Calculations on BaCa₂Ag₂ (#11) with DFT-r2SCAN yield an interband part of Im ε(ω) at a photon energy of 0.5 eV of 53, an interband part of Im ε(ω) at a photon energy of 0.75 eV of 41, an interband part of Im ε(ω) at a photon energy of 1 eV of 31, an interband part of Im ε(ω) at a photon energy of 1.25 eV of 23, an interband part of Im ε(ω) at a photon energy of 1.5 eV of 16 and an interband part of Im ε(ω) at a photon energy of 2 eV of 7.7.
With DFT-r2SCAN, we obtain for MoGaAl (#1) a resistivity × MFP, worst axis of 57.5 ×10⁻¹⁶ Ω m².
With DFT-r2SCAN, we obtain for MgTi₂Ir₂ (#127) a ⟨V_Bader⟩(Mg) of 7.0 Å³, a ⟨V_Bader⟩(Ti) of 9.7 Å³ and a ⟨V_Bader⟩(Ir) of 27.6 Å³.
With DFT-r2SCAN, we obtain for AgIrCl₂F₄ (#12) an unscreened plasma frequency of 1.36 eV, an rms band velocity at the Fermi level of 1.80 ×10⁵ m/s, an interconnect figure of merit ρλ of 50.9 ×10⁻¹⁶ Ω m², a minimum unscreened plasma frequency of 0.77 eV, an ωp,max of 1.91 eV and a ρ0λ along the best axis of 28.8 ×10⁻¹⁶ Ω m².
With DFT-r2SCAN, we obtain for BaMg₉In₃ (#12) an interstitial electron count per f.u. of 0.78.
With DFT-r2SCAN, we obtain for CuWO₄ (#14) a modulus of rigidity (G) of 89.2 GPa, a Young's modulus of elasticity of 231 GPa, a transverse contraction ratio of 0.30, a ρ_calc of 7.86 g/cm3, a K of 186 GPa and a universal anisotropy index A^U of 1.8. In the lab, CuWO4 (P-1) shows a density of 7.5 g/cm³ (298 K). In the lab, CuWO4 (triclinic cuproscheelite, P-1) shows a bulk modulus of 139 GPa (high-pressure powder x-ray diffraction).
Calculations on TlSO2Br (Pmmn) with r2SCAN+rVV10 yield a computed minimum direct band gap of 1.98 eV and a computed Eg (with SOC) of 1.91 eV.
Calculations on TiV₆Ga (#38) with DFT-r2SCAN yield a 3d-projected electron count per Ti site in the occupied bands of 3.0, an EF-referenced center of mass of the occupied Ti 3d partial DOS of -1.55 eV, a 3d-projected electron count per V site in the occupied bands of 4.0, an EF-referenced center of mass of the occupied V 3d partial DOS of -1.48 eV, a 4s-projected electron count per Ga site in the occupied bands of 1.2 and an EF-referenced center of mass of the occupied Ga 4s partial DOS of -7.18 eV.